Simulation summary

NbMo$_{3}$S$_{8}$ [P-6m2, No. 187], +3% biaxial strain in the (0001) plane by GFN1-xTB (tight binding) (remark: doubtful: it relaxed to a cell whose proportions differ from the given one's by over 8%) => DOS near E$_{F}$ (about ±0.4 eV) 0.252 states/eV per atom, E$_{strained}$ − E$_{unstrained}$ 16.75 meV atom⁻¹, average in-plane normal stress (+ tensile, − compressive) 4.827 GPa
Al$_{8}$C$_{3}$N$_{4}$ [R-3m, No. 166] by PBEsol => DOS near E$_{F}$ (about ±0.4 eV) 0.093 states/eV per atom
Ge$_{3}$NbO$_{8}$ [P-4m2, No. 115], on the lattice of Hf3NbO8 by PBE => DOS near E$_{F}$ (about ±0.4 eV) 0.150 states/eV per atom
Ta$_{3}$AlC$_{2}$ MAX phase, -2.25% uniaxial strain along [0001] by PBEsol => DOS near E$_{F}$ (about ±0.4 eV) 0.225 states/eV per atom, E$_{strained}$ − E$_{unstrained}$ 7.337 meV atom⁻¹, uniaxial stress (tension positive) -7.457 GPa
brunogeierite (GeFe$_{2}$O$_{4}$), at 12 GPa by r2SCAN => DOS near E$_{F}$ (about ±0.4 eV) 0.381 states/eV per atom, spin polarization P close to the Fermi level -99.61 %, maximum local spin moment 3.441 Bohr magnetons [lab value: GeFe2O4 (Fd-3m): ordered moment 3 μB (for Fe, give or take 0.1, in a non-coplanar order with six propagation vectors, by neutron diffraction, on a single crystal)]
pyrite-type palladium diselenide, -0.8% uniaxial strain along [110] by PBEsol => DOS near E$_{F}$ (about ±0.4 eV) 0.582 states/eV per atom, E$_{strained}$ − E$_{unstrained}$ 0.269 meV atom⁻¹, uniaxial stress (tension positive) -0.550 GPa
HfTi$_{2}$TaN$_{4}$ [P3m1, No. 156] by PBE => DOS near E$_{F}$ (about ±0.4 eV) 0.382 states/eV per atom
Al$_{4}$HfZrC$_{5}$ [R3m, No. 160], -3% biaxial strain in the (11-20) plane by r2SCAN => DOS near E$_{F}$ (about ±0.4 eV) 0.139 states/eV per atom
TiMo$_{2}$C$_{3}$ [P-6m2, No. 187] by PBEsol => DOS near E$_{F}$ (about ±0.4 eV) 0.455 states/eV per atom
Sc3B5N8 [P3m1] by LDA => DOS near E$_{F}$ (about ±0.4 eV) 0.290 states/eV per atom
MoTa3O8 [Cm], at 6 GPa by PBE => DOS near E$_{F}$ (about ±0.4 eV) 0.229 states/eV per atom
Ni$_{3}$O$_{2}$F$_{4}$ [Pmn2$_{1}$, No. 31] by LDA (remark: not the ground state) => DOS near E$_{F}$ (about ±0.4 eV) 0.725 states/eV per atom, spin polarization P close to the Fermi level -17.48 %, maximum local spin moment 0.990 Bohr magnetons
WMoTe4 [Pm] by MS2 => DOS near E$_{F}$ (about ±0.4 eV) 0.317 states/eV per atom
V$_{12}$AlSn$_{3}$ [Pmmm, No. 47], +1.5% biaxial strain in the (100) plane by r2SCAN => DOS near E$_{F}$ (about ±0.4 eV) 1.141 states/eV per atom, E$_{strained}$ − E$_{unstrained}$ 3.510 meV atom⁻¹, average in-plane normal stress (+ tensile, − compressive) 2.979 GPa
RuCoNi$_{2}$Si$_{8}$ [R-3m, No. 166], +3.6% biaxial strain in the (11-20) plane by PBE => DOS near E$_{F}$ (about ±0.4 eV) 0.308 states/eV per atom, E$_{strained}$ − E$_{unstrained}$ 22.45 meV atom⁻¹, average in-plane normal stress (+ tensile, − compressive) 6.872 GPa
TaVN$_{2}$ [P-6, No. 174], +1.5% uniaxial strain along [1-100], other dimensions held by r2SCAN (remark: doubtful) => DOS near E$_{F}$ (about ±0.4 eV) 0.282 states/eV per atom
L10 IrMn [P4/mmm], +2.4% biaxial strain in the (110) plane, other dimensions held by PBE => DOS near E$_{F}$ (about ±0.4 eV) 1.146 states/eV per atom, maximum local spin moment 2.642 Bohr magnetons, E$_{strained}$ − E$_{unstrained}$ 22.54 meV atom⁻¹, average in-plane normal stress (+ tensile, − compressive) 10.77 GPa
Ti$_{2}$CdSi [Pmmm, No. 47] by PBE => DOS near E$_{F}$ (about ±0.4 eV) 0.857 states/eV per atom
Co$_{3}$Al [P-3m1, No. 164] by PBEsol => DOS near E$_{F}$ (about ±0.4 eV) 1.002 states/eV per atom, maximum local spin moment 1.659 Bohr magnetons
Au7Ag3Sn2Bi3 [P3m1], at 6 GPa by LDA (VWN) => DOS near E$_{F}$ (about ±0.4 eV) 0.342 states/eV per atom
ordered Hf$_{0.375}$Zr$_{0.625}$N [P-6m2, No. 187], P-6m2 order with 38% unlike pairs by r2SCAN => DOS near E$_{F}$ (about ±0.4 eV) 0.243 states/eV per atom
TaNbN2 [Amm2] by PBE => DOS near E$_{F}$ (about ±0.4 eV) 0.188 states/eV per atom
tungsten mononitride [P6$_{3}$mc, No. 186] by PBEsol => DOS near E$_{F}$ (about ±0.4 eV) 0.388 states/eV per atom
TaW$_{2}$Mo$_{2}$C$_{5}$ [P3m1, No. 156] by PBEsol => DOS near E$_{F}$ (about ±0.4 eV) 0.290 states/eV per atom
WMo5C6 [Amm2], -1.5% uniaxial strain along [001], other dimensions held by TPSS => DOS near E$_{F}$ (about ±0.4 eV) 0.207 states/eV per atom, E$_{strained}$ − E$_{unstrained}$ 4.902 meV atom⁻¹, uniaxial stress (tension positive) -10.05 GPa
orthorhombic WMo₂ReS₈ [Pmm2, No. 25] by LDA => DOS near E$_{F}$ (about ±0.4 eV) 0.265 states/eV per atom
PtRu$_{6}$CuAl$_{8}$ [Pmmm, No. 47] by LDA => DOS near E$_{F}$ (about ±0.4 eV) 0.500 states/eV per atom
Ba$_{3}$Au$_{2}$ [R-3, No. 148], +2% biaxial strain in the (0001) plane, other dimensions held by PBE+D3 => DOS near E$_{F}$ (about ±0.4 eV) 0.788 states/eV per atom
Ti$_{2}$RuAl$_{3}$ [I-4m2, No. 119] by PBE => DOS near E$_{F}$ (about ±0.4 eV) 0.539 states/eV per atom
Cu12AlZnBi2 [P-6m2], -0.8% uniaxial strain along [11-20] by r2SCAN => DOS near E$_{F}$ (about ±0.4 eV) 0.301 states/eV per atom
Mg$_{2}$Cu [P6$_{2}$22, No. 180], -2% uniaxial strain along [1-100] by PBEsol => DOS near E$_{F}$ (about ±0.4 eV) 0.331 states/eV per atom, E$_{strained}$ − E$_{unstrained}$ 1.790 meV atom⁻¹, uniaxial stress (tension positive) -1.472 GPa
NbWSe2Te2 [P3m1] by PBE+D3(BJ) (remark: doubtful) => DOS near E$_{F}$ (about ±0.4 eV) 0.478 states/eV per atom